First-principles data

- beta-gallium nitride(110) surface, thickness t = 6.4 Å: GLLB-SC theoretical smallest direct gap 3.445 eV [expt.: bulk GaN (zincblende, F-43m): band gap 3.3 eV (0 K)]
- ZrO2 (zirconia) in #62, (010) face, thickness t = 4.0 Å: HSE06 theoretical smallest direct gap 6.188 eV [expt.: bulk ZrO2 (monoclinic, P21/c): smallest direct gap 5.3 eV (electron energy loss spectroscopy)]
- InGaTeS in R3m: r2SCAN+rVV10+SOC (remark: doubtful: it includes the strain energy of another functional's geometry) energy of mixing from InGaS2 and InGaTe2 in the R3m structure 107.3 meV/atom
- InGa5P6 in Cm, (010) surface, 17.5 Å film: r2SCAN ionization potential 5.54 eV